When BaTeO₃ [#62] is calculated with r2SCAN, the mean atomic volume is 18.9 Å^3/atom. When it is measured, the volume is 18.65 Å³/atom (diffraction).